DFT results

With DFT (r2SCAN), we obtain for tetragonal GaAl$_2$As$_3$ (space group I$\bar{4}$m2) a V/N of 23 Å3/atom. Calculations on chalcopyrite lithium gallium ditelluride (space group I$\bar{4}$2d) (at p = 1 GPa) with PET-OMAD-S (machine-learned potential) yield a V/N of 28 Å3/atom. Experiment gives unstrained Si (Fd-3m) a volume of 20.02 Å³/atom (300 K, diffraction). With PET-OMat-S (machine-learned potential), we obtain for lonsdaleite elemental silicon (biaxial ε$_∥$ = +1.5%, (10$\bar{1}$0) plane) a V/N of 21 Å3/atom. In experiments on unstrained Ag (Fm-3m), the volume is 17.06 Å³/atom (diffraction). With PET-OMat-S (machine-learned potential), we obtain for metallic silver (Ag) (biaxial ε$_∥$ = -3%, (001) plane) a V/N of 18 Å3/atom.